DFT results

* Mo4Te3S5 (Cm), (100) in-plane biaxial strain of -1%: HSE06@PBE calculated VBM–CBM gap 0.89 eV
* Ni2GeSi (P21/m): revTPSS near-Fermi-level density of states (DOS, window half-width ≈ 0.2 eV) 0.311 states/eV per atom
* PtNiSi2 (Pmc21), uniaxial strain ε = -1.5% along [001]: PET-OMAD-S (machine-learned potential) atomic volume 13.3 Å^3/atom
* gamma-TiCu: DFT-PBE atomic volume 14.5 Å^3/atom; vs expt.: volume = 14.22 Å³/atom (diffraction)
* NbVN2 (Pmm2): AM05 (remark: doubtful: it includes the strain energy of another functional's geometry) formation energy -1.21 eV/atom
* CoNiSb6 (C2/m), (001) in-plane biaxial strain of +2%: DFT-PBEsol strain energy Es 9.381 meV/atom, mean in-plane stress σ∥ (positive = tensile) 2.940 GPa
* WMo3S8 (Pmm2): GFN1-xTB (tight binding) (remark: doubtful: it relaxed to a cell whose proportions differ from the given one's by over 8%; without LO-TO splitting) highest Γ-point phonon frequency 428 1/cm
* WC-type molybdenum phosphide: DFT-r2SCAN near-Fermi-level density of states (DOS, window half-width ≈ 0.2 eV) 0.372 states/eV per atom, mean Fermi velocity ⟨vF⟩ 6.416 10⁵ m/s
* ZrTi3O8 (Cm), +0.8% biaxial strain in the (100) plane: DFT-PBE first-shell O bond distance (max.) 2.225 angstrom, (100) out-of-plane strain -0.795 %
* IrCo3Si4 (R3), -3% biaxial strain parallel to (0001), zero out-of-plane strain: DFT (LDA) calculated VBM–CBM gap 0.00 eV
* Pr5Fe2Ga3 (Cmcm): DFT-PBE atomic volume 24.8 Å^3/atom
* ScInAl2N4 (I-4), -1% biaxial strain in the (001) plane: DFT (LDA) calculated VBM–CBM gap 2.75 eV